Crystal, Symmetry, Case, Theory, Volume [Å³ per atom], observed
nickel zinc gallium germanide Ni₃ZnGaGe, No. 187, -, r²SCAN, 14, -
strontium platinum arsenide Sr₄PtAs₂, No. 122, -, r²SCAN, 30, -
AgAlO2, Pna21, -, r2SCAN+rVV10, 13, volume 12.73 Å³/atom (diffraction)
hexagonal tungsten disilicide, No. 180, -, r²SCAN, 13, WSi2 (I4/mmm): volume 13.48 Å³/atom (diffraction)
cesium cadmium antimonide Cs₂Cd₅Sb₄, No. 63, -, r2SCAN+rVV10, 32, -
chromium tungsten oxide CrWO₄, No. 65, -, r2SCANh, 10, -
ruthenium vanadium silicide Ru₂VSi, No. 123, -, r²SCAN, 13, -
cobalt aluminum oxide CoAlO₃, No. 148, -, r2SCAN+U+rVV10, 8, -
iron cobalt aluminum silicide FeCoAlSi, No. 216, -, GGA-PBEsol, 11, -
CaMgSn2O6, R3, -, r²SCAN, 12, -
Ag₃Ru₄Te₈SBr, No. 31, -, r2SCAN+rVV10, 22, -
Zn₄In₅RhV₂O₁₈, No. 12, -, HSE, 12, -
Cr3GeB4, Pmmm, -, GGA-PBEsol, 9, -
CoOs₂As₄P₂, No. 2, -, r²SCAN, 16, -
gallium aluminum oxide GaAlO₃, No. 119, -, r²SCAN, 10, -
ZnInON, No. 156, -, HSE, 14, -
Cs4Pd, P4/mcc, -, r2SCAN+rVV10, 73, -
intermetallic NbMo₂Al, No. 91, -, r²SCAN, 16, -
MgSi₂P₂Cl₂, No. 160, -, r2SCAN+rVV10, 21, -
strontium arsenide Sr₃As₄, No. 43, -, HSE, 29, volume 28.30 Å³/atom (diffraction)
Cs₄Si₄Te₃Se₇, No. 198, -, r2SCAN+rVV10, 38, -
mercury cadmium sulfide HgCdS₄, No. 14, -, r2SCAN+rVV10, 21, -
CsBeSb, I4/mmm, -, r2SCAN+rVV10, 38, -
intermetallic Mn₇Co, No. 229, -, r²SCAN, 14, -
chromium zirconium vanadium oxide Cr₂ZrVO₆, No. 146, -, r²SCAN, 11, -
Be₂GeS₄, No. 121, -, r2SCAN+rVV10, 17, -
potassium lithium strontium telluride K₅Li₂Sr₂Te₃, No. 164, -, r2SCAN+rVV10, 48, -
lanthanum aluminum nitride LaAl₂N₃, No. 36, -, r2SCAN+rVV10, 13, -
Y4Ni3Zn, Pmm2, -, r²SCAN, 21, -
K2CdSiTe2Se2, Fmm2, -, HSE, 31, -
Sr2La2Ge2O9, P21/c, -, r²SCAN, 16, -
germanium arsenide, No. 83, no spin, r²SCAN, 33, -